DFT results

As measured, C8H10N2O6 (P1) has a = 4.918, b = 5.49, c = 9.532 Å (293 K, X-ray diffraction, on the paper's own axes). According to HSE06+D3, C₈H₁₀N₂O₆ (#1) (at 1.5 GPa) has a unit cell dimension a of 4.772 angstrom, a lattice constant b of 5.162 angstrom, a unit cell dimension c of 9.321 angstrom, a volumetric mass density of 1.743 g/cm³, a mean nearest-neighbour distance of 1.101 angstrom and a minimum first-shell distance around C of 1.079 angstrom.
According to DFT (r2SCAN), intermetallic Mg₂NiCu (#225) has a unit cell dimension a of 6.135 angstrom, a volumetric mass density of 4.916 g/cm³ and a mean nearest-neighbour distance of 2.656 angstrom.
According to DFT (r2SCAN), intermetallic Hf₄TiMo (#38) (at 2 GPa) has a unit cell dimension a of 3.319 angstrom, a lattice constant b of 4.822 angstrom, a unit cell dimension c of 14.98 angstrom, a volumetric mass density of 11.88 g/cm³, a mean nearest-neighbour distance of 2.838 angstrom and a minimum first-shell distance around Mo of 2.708 angstrom.
As measured, Fe2O3 (R-3c) has a = 5.036, c = 13.751 Å (corundum-type alpha, hexagonal setting, powder XRD) and a density of 5.12 g/cm³ (hematite). At the DFT (r2SCAN) level, alpha-diiron trioxide (#167) shows a unit cell dimension a of 5.092 angstrom, a unit cell dimension c of 13.77 angstrom, a volumetric mass density of 5.144 g/cm³, a mean nearest-neighbour distance of 1.966 angstrom, a minimum first-shell distance around Fe of 1.966 angstrom and a distance from iron to the furthest atom in its first coordination sphere of 2.124 angstrom.